First-principles data

Calculations on CuGaS2 in Cm with DFT (r2SCAN) yield a formation energy from the elements of -0.7 eV/atom.
With DFT (r2SCAN), we obtain for TiFeBC in Cmcm an average volume per atom of 9 Å3/atom.
With r2SCAN+U, we obtain for LaAc3Fe4O12 in C2/m an average volume per atom of 13 Å3/atom.
Calculations on CrReRuP in I-4 with DFT (r2SCAN) yield a net spin moment of 0.0 μB/atom.
With hybrid DFT (HSE06), we obtain for CaMgSe2 in P3m1 a calculated bandgap energy of 2.9 eV.
Calculations on Mn2SnS4 in I-42m with DFT (PBEsol) yield a mass per unit volume of 3.89 g/cm³. Measurements on Mn2SnS4 (tetragonal) find a density of 4.15 g/cm³ (calculated from X-ray cell).
With DFT (r2SCAN), we obtain for K8Pb in I4/mmm a maximum local moment m_max of 0.52 μ_B, a magnetisation μ0M of 0.04 T, an abs(P(EF)) of 40 % and a FM stabilisation energy against the most favourable competing order of 84 meV per magnetic atom.
Calculations on La2TeF4 in R-3m with r2SCAN+rVV10 yield a mass per unit volume of 6.40 g/cm³ and an energy of cohesion of 6.02 eV/atom.
With r2SCAN+rVV10, we obtain for Rb2TiBr6 in Fm-3m an average volume per atom of 31 Å3/atom.
Calculations on MgFe2O4 in R3m with r2SCAN+U yield a formation energy from the elements of -2.1 eV/atom. As measured, MgFe2O4 (magnesioferrite, cubic, Fd-3m) has a formation enthalpy of -1430 kJ/mol (298 K).
With r2SCAN+rVV10, we obtain for KBS2 in R-3c a formation energy from the elements of -1.0 eV/atom.
Calculations on ZrGeTe in P-3m1 with DFT (PBE) yield an average volume per atom of 26 Å3/atom. Experiment gives ZrGeTe (P4/nmm) a volume of 21.42 Å³/atom (diffraction).
Calculations on Pb3Pa2O8 in I4/mmm (gap: HSE06, wavelength: 589, thickness: 500) with PBE with spin-orbit coupling, by independent particles and with the shift to HSE06's gap, where absorption reaches 1 per μm (remark: by direct transitions alone, 0.30 eV above the indirect gap) yield an E(α = 1 μm⁻¹) with SOC of 3.03 eV.
With DFT (r2SCAN), we obtain for Na2OsCl6 in P21/c a formation energy from the elements of -1.3 eV/atom. As measured, Na2OsCl6 (phase not stated) has a formation enthalpy of -1237.6 kJ/mol, or -1.4252 eV/atom.
With hybrid DFT (HSE06), we obtain for CsCd4S4Br in P3m1 a calculated smallest valence-to-conduction band separation at the same k-point of 2.40 eV.
Calculations on SrRu3Rh3As4 in P-6m2 with DFT (PBE) yield a formation energy from the elements of -0.4 eV/atom.
Calculations on NiCoF6 in P-31c with r2SCAN+U yield a calculated smallest valence-to-conduction band separation at the same k-point of 1.75 eV.
Calculations on RbBrF4 in I4/mcm with PBE0 yield a calculated smallest valence-to-conduction band separation at the same k-point of 6.17 eV, a mass per unit volume of 3.28 g/cm³ and an energy relative to competing phases of -75 meV/atom.
With hybrid DFT (HSE06), we obtain for Cs2ThO3 in C2/m a calculated smallest valence-to-conduction band separation at the same k-point of 4.44 eV and a bandgap calculated with spin–orbit coupling (SOC) of 4.27 eV.
Calculations on Bi3Ga3Cr2O12 in Ia-3d with r2SCAN+U yield a maximum local moment m_max of 2.46 μ_B, a magnetisation μ0M of 0.00 T and a FM stabilisation energy against the most favourable competing order of -2 meV per magnetic atom.
With DFT (PBE), we obtain for MoO2Cl2 in P4/mbm a net spin moment of 0.0 μB/atom.
With DFT (r2SCAN), we obtain for Eu2YbAs2 in R-3 a mass per unit volume of 7.44 g/cm³, an energy relative to competing phases of 41 meV/atom, an energy of cohesion of 3.79 eV/atom and an electronic density of states at the Fermi level N(EF) of 1.10 per eV per atom.
With DD-RSH-CAM with spin-orbit coupling, we obtain for CsCaCl3 in R-3c a calculated bandgap energy of 8.9 eV.
With DFT (r2SCAN), we obtain for Zr2TaNb in Cmmm a net spin moment of 0.0 μB/atom.
With r2SCAN+U, we obtain for MgNiSiO4 in Imma a net spin moment of 0.0 μB/atom.
Calculations on Mg3SbN in P63/mmc with DFT (r2SCAN) (remark: the magnetic order is undecided) yield a maximum local moment m_max of 0.16 μ_B, a magnetisation μ0M of 0.02 T, an abs(P(EF)) of 43 % and a FM stabilisation energy against the most favourable competing order of 10 meV per magnetic atom.
With DFT (r2SCAN), we obtain for KNb2F6 in Cc a mass per unit volume of 4.60 g/cm³, an energy relative to competing phases of 141 meV/atom and an energy of cohesion of 5.03 eV/atom.
With hybrid DFT (HSE06), we obtain for Pb2MgF6 in P21/c a net spin moment of 0.0 μB/atom.
With DFT (PBE), we obtain for NbSb2 in C2/m a net spin moment of 0.0 μB/atom.
With DFT (PBE), we obtain for Sc3OsC4 in Immm a calculated bandgap energy of 0.0 eV.
Calculations on Li2RuH8 in Cm with r2SCAN+rVV10 yield a net spin moment of 0.0 μB/atom.
With DFT (r2SCAN), we obtain for CaAgF4 in I4/mcm a mass per unit volume of 4.53 g/cm³, an energy relative to competing phases of -12 meV/atom and an energy of cohesion of 4.21 eV/atom.